When sibirskite (BCaHO3) is calculated with r²SCAN, the mean atomic volume is 11 Å3/atom. When it is measured, the volume is 10.61 Å³/atom (diffraction).

When electrons in ZnGe(PO4)2 (C2/m) is calculated with r2SCAN+SOC, the thermopower S with 1e+18 carriers/cm³ at 300 K is -390 μV/K, the thermopower S with 1e+19 carriers/cm³ at 300 K is -200 μV/K and the thermopower S with 1e+20 carriers/cm³ at 300 K is -62 μV/K.

We ran r²SCAN on Ca2CuMg2P3 (P6_3/mmc) and found that its Ca root mean square displacement (1D RMSD) at 298 K is 0.091 angstrom, its Mg root mean square displacement (1D RMSD) at 298 K is 0.089 angstrom, its Cu root mean square displacement (1D RMSD) at 298 K is 0.096 angstrom and its P root mean square displacement (1D RMSD) at 298 K is 0.082 angstrom.

When electrons in the conduction band of 2H-zinc(II) sulfide is calculated with r2SCAN+SOC, the thermopower S with 1e+18 carriers/cm³ at 600 K is -379 μV/K and the thermopower S with 1e+20 carriers/cm³ at 600 K is -61 μV/K.

When Cu3Ho2RbS5 (Cmcm) is calculated with r²SCAN, the highest polar longitudinal optical phonon frequency is 349 cm-1.

We ran r2SCAN+U on CaFeO6Te (P-31c) (remark: Force constants that were fitted to randomly displaced supercells do give a clearly imaginary mode, which these waves may have missed) and found that its Ca c-axis RMS displacement at 298 K is 0.079 angstrom, its root-mean-square displacement of calcium perpendicular to the c axis at 298 K is 0.092 angstrom, its Fe c-axis RMS displacement at 298 K is 0.085 angstrom, its root-mean-square displacement of iron perpendicular to the c axis at 298 K is 0.065 angstrom, its Te c-axis RMS displacement at 298 K is 0.078 angstrom and its root-mean-square displacement of tellurium perpendicular to the c axis at 298 K is 0.061 angstrom.

We ran r²SCAN on titanium digermanide (P6_222) and found that its Ti c-axis RMS displacement at 298 K is 0.064 angstrom, its root-mean-square displacement of titanium perpendicular to the c axis at 298 K is 0.065 angstrom, its Ge c-axis RMS displacement at 298 K is 0.070 angstrom and its root-mean-square displacement of germanium perpendicular to the c axis at 298 K is 0.078 angstrom.

When orthorhombic Nd2O5Ti (T/K = 300) is calculated with r²SCAN, the lattice thermal conductivity (kL) is 5.6 W m⁻¹ K⁻¹, the monoisotopic lattice thermal conductivity is 5.7 W m⁻¹ K⁻¹, the lattice thermal conductivity κL for 100 nm grains is 3.4 W m⁻¹ K⁻¹, the phononic thermal diffusivity is 2.6 mm²/s, the CV is 2.20 MJ/(m³ K) and the Cv-weighted anharmonic phonon linewidth as % of frequency is 2.4.